crystal; space group; case; functional; remark; result; lab value
monoclinic Mg₂As₂O₇; P2₁/c; -; DFT-r2SCAN; -; "shear modulus 62 GPa; Young's modulus 152 GPa"; -
GdSc14TiO24; P1; -; DFT-HSE06; -; calculated band gap 2.45 eV; -
NdNiSi; P4/nmm; -; r²SCAN+rVV10; -; volume 18.9 Å³/atom; -
triclinic V₂CuO₆; P-1; -; DFT-HSE06; -; volume 13.1 Å³/atom; -
orthorhombic Al₂MgSiN₄; Pmn2₁; -; r²SCAN+rVV10; -; formation energy -1.55 eV/atom; -
hexagonal Al₃CuWTa; P6₃mc; -; DFT-r2SCAN; -; mean energy of a set of vacancies 1.45 eV; -
(10-11) trigonal IrNaS₂ surface; P-3m1; -; DFT-r2SCAN; -; surface energy 0.89 J/m2; -
BiNb2S4; Imm2; -; r²SCAN+rVV10; -; "density 5.88 g/cm³; energy above competing phases 52 meV/atom; cohesive energy 5.11 eV/atom; states at Fermi level 0.26 per eV per atom"; -
Sr2CoGeO6; P4/mmm; (111) surface; DFT-r2SCAN; -; work function 5.93 eV; -
orthorhombic InNi₂Y₂; Cmmm; -; DFT-PBEsol; -; bulk modulus 87 GPa; -
CuMgHgAlTe4; I-4; -; DFT-HSE06; -; "calculated least direct gap 1.67 eV; calculated band gap with spin-orbit coupling 1.44 eV"; -
Mg2V2O7; P-3; -; r²SCAN+rVV10; -; formation energy -2.70 eV/atom; Mg2V2O7 (phase not stated): formation enthalpy = -2836 kJ/mol (298 K)
monoclinic LiSn₂O₆H₃; Cm; -; r²SCAN+rVV10; -; "density 4.75 g/cm³; energy above competing phases 42 meV/atom; cohesive energy 4.36 eV/atom"; -
trigonal TaZr₈NaC₈Sb₂; P31m; -; DFT-r2SCAN; -; formation energy -0.89 eV/atom; -
SrRuO3; R-3; -; DFT-r2SCAN; -; "density 5.74 g/cm³; energy above competing phases 130 meV/atom; cohesive energy 5.24 eV/atom"; SrRuO3 (orthorhombic perovskite, Pnma): density = 6518 kg/m³
monoclinic Mo₂V₅O₁₉; Pm; -; r²SCAN+U; -; formation energy -2.01 eV/atom; -
Cs2Au3Sb3; C2; -; r²SCAN+rVV10; -; calculated least direct gap 0.62 eV; -
2H-NbSe2; P63/mmc; -; r²SCAN+rVV10; the magnetic order is undecided; "largest atomic moment 0.52 μB; magnetisation 0.15 T; size of the spin polarisation at Fermi level 62 %; lead of parallel spins over the best other order 3 meV per magnetic atom"; -
tetragonal Al₂ReSi; P4₂nm; -; r²SCAN+rVV10; -; volume 16.5 Å³/atom; -
monoclinic CuRh₄MnBa₄; P2/m; -; DFT-r2SCAN; -; formation energy -0.22 eV/atom; -
(01-14) trigonal Bi₄TeSe₅ surface; P-3m1; -; r²SCAN+rVV10; -; surface energy 0.38 J/m2; -
triclinic Sn₇InMoMg₇Sb₁₆; P1; -; r²SCAN+rVV10; -; magnetic moment 0.09 μB/atom; -
orthorhombic WMgO₄; Cmcm; -; r²SCAN+U; -; bulk modulus 65 GPa; WMgO4 (wolframite, P2/c): bulk modulus = 160 GPa (powder, high-pressure x-ray diffraction)
Ta4Ir2N; Fd-3m; (100) surface; DFT-r2SCAN; -; surface energy 2.70 J/m2; -